crystal  space group  case  method  remark  result  expt.
DyS2Sb3Se4  P2_1/m, monoclinic  -  r2SCAN+rVV10  4f moments left out  magnetization M 0.00 Bohr magnetons per atom  -
MgNaScSe2Te  R3m, rhombohedral  -  HSEsol  -  formation enthalpy -1.51 eV per atom  -
InNb2Ti2  I4/mmm, tetragonal  -  linear response in r2SCAN  -  dimensionless e-ph coupling constant 0.59  -
CsAlTiO4  F-43m  -  DFT-r2SCAN  -  r2SCAN electronic dielectric constant 2.71  -
Al2HgSb4Si(211) surface  I-42m, tetragonal  -  DFT-r2SCAN  may be polar  E_surf 0.65 J/m²  -
perovskite BiInO3  Pna2_1, orthorhombic  -  DFT-r2SCAN  -  magnetization M 0.00 Bohr magnetons per atom  -
KTlTa2O6  Fm-3m  -  DFT-r2SCAN  -  modulus of rigidity (G) 125 GPa; Young's modulus of elasticity 313 GPa  -
As2Zn3  I4_1/acd, tetragonal  -  DFT-HSE06  -  computed minimum direct energy gap 1.00 eV  band gap = 1.0 eV
LiN6TaZr3  C2, monoclinic  -  DFT-r2SCAN  -  magnetization M 0.00 Bohr magnetons per atom  -
GaInPb3Tl  Pmmn, orthorhombic  -  DFT-r2SCAN  -  average volume per atom 28.5 Å3/atom  -
ordered Sn0.5Ge0.5O2  Cmmm, orthorhombic  temperature: 300  DFT-HSE06  -  lattice thermal conductivity along the most conductive direction at 300 K from the Boltzmann transport equation with HSE06 40.22 W/(m K); average isotopically pure lattice thermal conductivity at 300 K (BTE, HSE06) 34.71 W/(m K); HSE06-BTE ratio of four-phonon to total scattering for heat-conducting modes at T = 300 K 3.3 %; cutoff MFP giving half of the total lattice thermal conductivity at 300 K by the BTE with the HSE06 hybrid functional 69.1 nm; a-axis lattice thermal conductivity at 300 K (BTE, HSE06) 25.85 W/(m K); HSE06 phonon thermal conductivity in the b direction at 300 K from Boltzmann transport theory 34.13 W/(m K)  -
ZrSn2Se4  R-3m  -  r2SCAN+rVV10  -  average volume per atom 27.7 Å3/atom  -
ordered Mg0.5Zn0.5Se  R3m, rhombohedral  temperature: 300, mass of: Zn, mass: 300.0  Boltzmann equation in r2SCAN+rVV10, with Zn's mass set to 300  -  directionally averaged κL at 300 K from the r2SCAN phonon BTE with one element's mass altered 5.88 W/(m K); largest principal value of the r2SCAN BTE lattice thermal conductivity tensor at 300 K with the mass of one element artificially altered 7.49 W/(m K); smallest principal component of the lattice thermal conductivity tensor at 300 K from the Boltzmann transport equation with r²SCAN and a modified mass for one element 2.66 W/(m K); κ_lat anisotropy ratio (max/min) at 300 K from the r2SCAN phonon BTE with mass substitution on a single element 2.82; direction-averaged κL at 300 K without isotope scattering (r2SCAN phonon BTE, modified atomic mass for one element) 6.29 W/(m K); average phonon linewidth-to-frequency ratio at 300 K from the r2SCAN Boltzmann transport equation with the mass of one element modified 0.85 %  -
Mg3MnO4  R-3m, rhombohedral  -  r2SCAN+U  -  formation enthalpy -2.77 eV per atom  -
F4HoNa  I4_1/a, tetragonal  -  r2SCAN0  4f moments left out  magnetization M 0.00 Bohr magnetons per atom  -
Bi3LaNb2O11PbTe  P2_1/m, monoclinic  -  r2SCAN, with independent particles  -  extinction coefficient k of the film at 248 nm 1.44; 248 nm refractive index (RI) of the film 2.57  -
ZnBeTe2  P-4m2  temperature: 300  Boltzmann equation in r2SCAN  -  directionally averaged lattice contribution to the thermal conductivity at 300 K (DFT, r2SCAN) 20.1 W/(m K); κ_lat along the lowest-conductivity axis (T = 300 K, BTE, r²SCAN) 17.71 W/(m K); ratio of maximum to minimum directional lattice thermal conductivity at 300 K from the Boltzmann transport equation with the r2SCAN functional 1.20; average phonon linewidth-to-frequency ratio at 300 K from the Boltzmann transport equation with r2SCAN 0.50 %; wave-like tunneling fraction of the lattice thermal conductivity at 300 K from the Boltzmann transport equation with r2SCAN 0.00 %  -
Fe3O6Sc  Ia-3, cubic  -  DFT-HSE06  -  computed band gap Eg 3.35 eV  -
BaSrAu3  Cmcm  -  DFT-r2SCAN  -  modulus of rigidity (G) 18 GPa; Young's modulus of elasticity 49 GPa  -
Al2SbAs  I-42d  (110) surface  r2SCAN+rVV10  -  E_surf 0.84 J/m²  -
AgInO8Se2(11-2) surface  C2/m, monoclinic  -  DFT-r2SCAN  -  E_surf 0.49 J/m²  -
Ge2Pd5Sn  I4/mcm, tetragonal  -  DFT-r2SCAN  -  magnetization M 0.00 Bohr magnetons per atom  -
ZnBe3Se4  P-43m  -  DFT-HSE06  -  magnetization M 0.00 Bohr magnetons per atom  -
LaCu2O4  Cmmm  temperature: 300  Boltzmann equation in PET-MAD, on a structure that the potential relaxed and DFT didn't  -  off-diagonal share of the lattice thermal conductivity at 300 K in an MLIP-based BTE calculation 2.65 %; proportion of heat-carrying phonon scattering due to 4-phonon interactions at 300 K (Peierls-Boltzmann equation, machine-learning force field) 5.8 %; κ-weighted median phonon MFP (MLIP, BTE, 300 K) 24.6 nm; κL along a at 300 K (MLIP, BTE) 14.94 W/(m K); lattice thermal conductivity along the b axis at 300 K from the Boltzmann transport equation with a machine-learning potential 7.35 W/(m K); κL along c at 300 K (MLIP-BTE) 6.55 W/(m K)  -